Simulation summary

Formula	Symmetry	System	measured	Functional	Remark	Result
antifluorite dipotassium oxide	Fm-3m, cubic	N at the O position, 1 out of 8	-	PBE0	doubtful	calculated maximum bandgap in the neighbourhood of the Fermi energy 2.384 eV
CsKBrI	Pmm2, orthorhombic	+1% biaxial strain in the (100) plane, indexed on the ordered cell	-	r²SCAN	-	calculated maximum bandgap in the neighbourhood of the Fermi energy 4.608 eV; calculated HOMO-LUMO energy gap ΔE<sub>HL</sub> 4.608 eV
ordered Hf<sub>0.5</sub>Zr<sub>0.5</sub>O<sub>2</sub>	Pc, monoclinic	-	-	r²SCAN	-	calculated maximum bandgap in the neighbourhood of the Fermi energy 4.319 eV; calculated HOMO-LUMO energy gap ΔE<sub>HL</sub> 4.319 eV
ScCu<sub>2</sub>GaO<sub>4</sub>	P-3m1, trigonal	neutral Ga vacancy, periodic cell with 32 atoms	-	r²SCAN	-	calculated maximum bandgap in the neighbourhood of the Fermi energy 1.775 eV; calculated HOMO-LUMO energy gap ΔE<sub>HL</sub> 0.000 eV
CdHgZnS<sub>3</sub>	P3m1, trigonal	neutral Cd antisite on the Hg site, periodic cell with 24 atoms	-	PBE+D3	-	calculated maximum bandgap in the neighbourhood of the Fermi energy 0.854 eV; calculated HOMO-LUMO energy gap ΔE<sub>HL</sub> 0.854 eV
Al2AsSb	P2	Ga substituting for Al (site 2 of 2), 1 in 12	-	PBEsol	-	calculated maximum bandgap in the neighbourhood of the Fermi energy 0.949 eV; calculated HOMO-LUMO energy gap ΔE<sub>HL</sub> 0.949 eV
ReNCl4	I4	-	-	HSE06	doubtful	calculated maximum bandgap in the neighbourhood of the Fermi energy 1.803 eV
chalcopyrite magnesium silicon nitride	-	neutral Si vacancy, periodic cell with 32 atoms	undoped MgSiN2 (Pna21): band gap = 5.6 eV (X-ray emission and absorption)	HSE06@PBE	-	calculated maximum bandgap in the neighbourhood of the Fermi energy 1.787 eV; calculated HOMO-LUMO energy gap ΔE<sub>HL</sub> 1.506 eV; net spin magnetic moment per cell 4 Bohr magnetons; highest spin moment of any atom 0.278 Bohr magnetons
H2CdO2	P-3m1	neutral O vacancy, under +1% of biaxial strain in the (0001) plane (on the ordered crystal's own axes), 45-atom cell	H2CdO2 (P-3m1): band gap = 4.45 eV (nanostructure, 40 nm, optical absorption)	HSE06@PBE	-	calculated maximum bandgap in the neighbourhood of the Fermi energy 3.414 eV; calculated HOMO-LUMO energy gap ΔE<sub>HL</sub> 3.414 eV
ordered Hf<sub>0.25</sub>Zr<sub>0.75</sub>O<sub>2</sub>	I-42m, tetragonal	neutral Hf antisite on the Zr site (site 2 of 2), periodic cell with 24 atoms	-	PBEsol	-	calculated maximum bandgap in the neighbourhood of the Fermi energy 4.139 eV; calculated HOMO-LUMO energy gap ΔE<sub>HL</sub> 4.139 eV
In<sub>2</sub>GaAl<sub>2</sub>P<sub>5</sub>	Cm, monoclinic	neutral P antisite on the In site (site 2 of 2), periodic cell with 30 atoms	-	WC	-	calculated maximum bandgap in the neighbourhood of the Fermi energy 0.706 eV; calculated HOMO-LUMO energy gap ΔE<sub>HL</sub> 0.539 eV
chalcopyrite magnesium silicon arsenide	I-42d, tetragonal	Te at the As position, 1 out of 16	undoped MgSiAs2 (I-42d): optical gap = 1.83 eV (at an unstated temperature)	rSCAN	-	calculated maximum bandgap in the neighbourhood of the Fermi energy 1.321 eV; calculated HOMO-LUMO energy gap ΔE<sub>HL</sub> 0.000 eV